| formula | space group | case | measured | theory | remark | result |
|---|---|---|---|---|---|---|
| WTiAl10 | P312 | -1% uniaxial strain along [0001] | - | PBEsol | - | mean atomic volume 15.5 Å³/atom |
| perite PbBiO$_{2}$Cl | - | sheared by +4.5% between the [010] and [001] axes | PbBiO2Cl (Cmcm): optical gap 2.45 eV (at an unstated temperature, by diffuse reflectance, on a powder) | HSE06 | - | computed bandgap energy 3.09 eV |
| MoO$_{3}$ | Cmcm | - | - | PET-OMAD-S (machine-learned potential) | doubtful: it includes the strain energy of another functional's geometry | total-energy difference E − E_Pnma 7.77 meV per atom |
| In$_{3}$AsSb$_{2}$ | Imm2 | +2.25% (001) biaxial strain | - | PBEsol | - | longest center-to-vertex distance in the In coordination polyhedron 2.847 angstrom; lattice strain Δd/d$_{0}$ of the (001) planes -2.606 % |
| NbWO4 | I-4m2 | +2.25% uniaxial strain along [100], other dimensions held | - | PBE | - | electronic density of states near the Fermi level (within about 0.2 eV) 0.235 states/eV per atom |
| cubic Laves phase MgZn$_{2}$ | - | - | MgZn2 (P63/mmc): volume 16.23 Å³/atom (diffraction) | PBE | - | mean atomic volume 16.7 Å³/atom |
| macedonite (PbTiO$_{3}$) | - | +1.6% [110] uniaxial strain, lateral dimensions fixed | - | PET-OMat-S (machine-learned potential) | doubtful: it relaxed to a cell whose proportions differ from the given one's by over 8% | strain energy E$_{s}$ 2.347 meV per atom; uniaxial stress σ (positive in tension) 3.291 GPa |
| MoRu$_{11}$ | R32 | - | - | PBE | - | electronic density of states near the Fermi level (within about 0.4 eV) 0.902 states/eV per atom |